## tetragonal Mg-Au-Ag compound Mg6AuAg (I4/mmm, #139)
PET-OMat-S (machine-learned potential) results
shear modulus (VRH average): 20.07 GPa
Hill-averaged Young's modulus: 52.56 GPa
elastic modulus C11: 100.1 GPa
elastic modulus C12: 13.35 GPa
elastic modulus C13: 43.51 GPa
elastic modulus C33: 42.64 GPa

## orthorhombic In-Ag-Bi compound InAg2Bi (Pmmn, #59)
r2SCAN meta-GGA results
formation energy per atom: 0.07 eV per atom

## Ag2ZnSiS2Se2 (C2)
HSE06 hybrid DFT results
calculated band-gap energy: 1.84 eV

## Eu2FeH6 (Fm-3m), +0.5% biaxial strain in the (001) plane
N12 results
max. atomic spin moment ms: 6.661 Bohr magnetons
E_strain: 0.123 meV per atom
mean in-plane stress (negative in compression): 0.689 GPa

## cubic Nb-Sn-Bi compound Nb6SnBi (Pm-3, #200)
r2SCAN meta-GGA results
frequency of the lowest Γ-point optical mode (negative values denote imaginary frequencies): 85.00 cm-1

## ScInAl2N4 (P2/m)
DFT (PBEsol) results
frequency of the lowest Γ-point optical mode (negative values denote imaginary frequencies): 153.4 cm-1
mean high-frequency relative permittivity: 7.580
polarization-averaged long-wavelength refractive index: 2.753

## trigonal Hf2SnS2Se4 (P3m1, #156)
DFT-LDA results
remark: doubtful: it includes the strain energy of another functional's geometry
formation energy per atom: -1.07 eV per atom

## trigonal Ni-In compound Ni2In3 (P-3m1, #164), ε_biax = +2% in the (11-20) plane
PET-OMAD-S (machine-learned potential) results
remark: without LO-TO splitting
highest Γ-point phonon frequency: 200 cm-1

## tetragonal Ba-Sr-Mg-Ag compound BaSr5Mg2Ag4 (I4/mmm, #139)
HISS results
V/N: 34.2 Å^3/atom

## monoclinic aluminum niobate (AlNbO4) (P2/c, #13), ε_biax = -2% in the (100) plane
PET-MAD-S 1.6+D3(BJ) (machine-learned potential) results
V/N: 9.7 Å^3/atom

## trigonal AuGeAs (P3m1, #156)
PET-OMAD-S (machine-learned potential) results
elastic modulus C44: 56.54 GPa
Hill-averaged Poisson ratio: 0.371
longitudinal wave velocity of the polycrystalline aggregate: 3.619 km s⁻¹
transverse elastic wave velocity in the polycrystal: 1.641 km s⁻¹
θD from elastic constants: 207.2 K

## orthorhombic Li2CaGeSe2S2 (Fmm2, #42)
HSE06 hybrid DFT results
V/N: 21.3 Å^3/atom

## reidite (zirconium silicate), ε_biax = +0.8% in the (001) plane
rigid-ion Morse (force field) results
E_strain: 2.390 meV per atom
mean in-plane stress (negative in compression): 4.748 GPa

## orthorhombic Mg-Pd-Zn compound MgPdZn (Amm2, #38)
PET-MAD-S 1.6 (machine-learned potential) results
shear modulus (VRH average): 35.80 GPa
Hill-averaged Young's modulus: 94.78 GPa
Hill-averaged Poisson ratio: 0.324
longitudinal wave velocity of the polycrystalline aggregate: 4.405 km s⁻¹
transverse elastic wave velocity in the polycrystal: 2.248 km s⁻¹
θD from elastic constants: 301.9 K

## orthorhombic Eu-Pd-Pt-Ag compound EuPd2Pt2Ag (Imm2, #44)
r2SCAN meta-GGA results
longitudinal wave velocity of the polycrystalline aggregate: 4.030 km s⁻¹
transverse elastic wave velocity in the polycrystal: 2.034 km s⁻¹
θD from elastic constants: 258.6 K

## rhombohedral In5Ga2Sb3As4 (R3m, #160), -1.2% [0001] uniaxial strain
HSE06 hybrid DFT results
calculated band-gap energy: 0.00 eV

## Sc2PdCuAl4 (Amm2)
PET-MAD-S 1.6 (machine-learned potential) results
frequency of the lowest Γ-point optical mode (negative values denote imaginary frequencies): 128.4 cm-1

## delta-AuSn (P63/mmc), +2.4% biaxial strain in the (0001) plane
vdW-DF results
V/N: 27.0 Å^3/atom
measured: unstrained AuSn (P63/mmc): volume 22.35 Å³/atom (diffraction)

## monoclinic Pb2SnZnS4 (lead tin zinc sulfide) (Pm, #6)
HSE06 hybrid DFT results
calculated smallest direct gap: 2.332 eV

## trigonal RbCsZn2As2 (rubidium cesium zinc arsenide) (P-3m1, #164)
r2SCAN meta-GGA results
remark: without LO-TO splitting
highest Γ-point phonon frequency: 231 cm-1

## rhombohedral CaCdO2 (calcium cadmium oxide) (R-3m, #166)
mBJ results
harmonic mean of the directional hole effective masses: 0.991 m_0

## rhombohedral Ni-Cu-In compound NiCu2In4 (R-3m, #166), ε_biax = +3% in the (0001) plane
r2SCAN-L results
V/N: 20.3 Å^3/atom

## rhombohedral Ge4TeSe3 (R3m, #160)
DFT-LDA results
elastic modulus C44: 41.84 GPa
maximum zone-centre vibrational frequency of the computational cell: 145.8 cm-1
mixing energy relative to GeTe and GeSe in the R3m structure: 25.48 meV per atom
Hill-averaged Poisson ratio: 0.225
longitudinal wave velocity of the polycrystalline aggregate: 3.942 km s⁻¹
transverse elastic wave velocity in the polycrystal: 2.347 km s⁻¹

## tetragonal KGaGeS4 (I-4, #82), using the KGaSnS4 cell parameters
HSE06 hybrid DFT results
calculated band-gap energy: 3.65 eV

## orthorhombic Pd3Cu2Ge (palladium copper germanide) (Cmmm, #65), -3% [010] uniaxial strain
HSE06 hybrid DFT results
calculated band-gap energy: 0.00 eV

## monoclinic ZnCdSSe (Cm, #8), ε_biax = +0.5% in the (001) plane
PET-MAD-S 1.6 (machine-learned potential) results
V/N: 24.1 Å^3/atom

## tetragonal Rb3AuI2 (rubidium gold iodide) (I4/mmm, #139)
rev-vdW-DF2 results
remark: doubtful
harmonic mean of the directional hole effective masses: 1.939 m_0

## orthorhombic NaCuSe (sodium copper selenide) (Cmcm, #63), under an applied pressure of 8 GPa
DFT (PBEsol) results
static dielectric constant: 12.0

## YScAl2N4 (C2/m)
DFT (PBEsol) results
transverse elastic wave velocity in the polycrystal: 4.879 km s⁻¹
θD from elastic constants: 736.0 K

## orthorhombic Rb3KCu4O4 (rubidium potassium copper oxide) (Imm2, #44)
HSE06 hybrid DFT results
average distance between Rb and its 2 nearest neighbours: 2.815 Å

## BaZrAs2 (P63/mmc)
PET-OMat-S (machine-learned potential) results
formation energy per atom: -1.08 eV per atom

## hexagonal Li-Rh compound LiRh (P-6m2, #187)
r2SCAN meta-GGA results
remark: without LO-TO splitting
highest Γ-point phonon frequency: 423 cm-1